CoCuAl₂ (P4/mmm), using the TiCuAl₂ cell parameters by WC → net magnetization 0.12 μB per atom
wurtz-stannite Ag₂CdSiS₄ by HSE06 → calculated bandgap energy 2.21 eV; vs experiment: band gap 2.56 eV (powder, diffuse reflectance)
GaIn4As3P2 (R3m), at 3 GPa by PET-OMat-S (machine-learned potential) → minimum optical phonon frequency ω_min at the Γ point (imaginary modes negative) 30.78 1/cm
CaCu₂ (Imma) by OFR2 → mean density of states in a window of roughly ±0.2 eV centred on EF 0.386 states/eV per atom
LiNi₂IO₆ (R3) by PBEsol → net magnetization 0.00 μB per atom
Ta3Ni (P4/mmm) by EAM (force field) → compression modulus 156 GPa
LiAgSc₂S₄ (I4̄) by r2SCAN+D3(BJ)-ATM → calculated bandgap energy 2.26 eV
VCoGe (P63/mmc), -2.4% biaxial strain in the (0001) plane, other dimensions held by r2SCAN → strain energy Es 25.69 meV/atom, average in-plane stress (σxx + σyy)/2 (tensile > 0) -14.88 GPa
La₂Ge₂Se (R3̄m), under 2 GPa by HSE06 (remark: without LO-TO splitting) → maximum zone-center phonon frequency (no LO-TO splitting) 192 1/cm
Ge2Si (I-4m2) by PBEsol → calculated bandgap energy 0.43 eV
Ta₂SiP₃ (P4̄m2) by MACE-MPA-0 (machine-learned potential) → stiffness matrix element C44 78.44 GPa, ν_VRH 0.281, longitudinal sound velocity vl (polycrystalline) 5.437 km/s, transverse elastic wave velocity in the polycrystal 2.999 km/s, Debye temperature (elastic) 406.4 K
Al₃BN₄ (P4̄3m), under 6 GPa by PBEsol → volume 9.0 A^3/atom